DFT results

compound & symmetry & system & functional & remark & result & lab value \\
\hline
hcp Ag & P63/mmc & started as hcp & r2SCAN & - & resistivity times mean free path, ρλ (along c) 8.784 10⁻¹⁶ Ω m² & - \\
MoRuCo2 & P4/mmm & - & r2SCAN & without LO-TO splitting & highest zone-center phonon 239 cm⁻¹ & - \\
L12 AuCu3 & Pm-3m & at 4 GPa & SCAN & - & volume 12.5 Å³ per atom & AuCu3 (Pm-3m) at ambient pressure: volume 13.08 Å³/atom (diffraction) \\
CsCl-type YZn & - & +2% biaxial strain in the (001) plane & SevenNet-0 (machine-learned potential) & - & energy relative to the unstrained cell 4.788 meV/atom; mean in-plane stress, positive in tension 1.654 GPa & - \\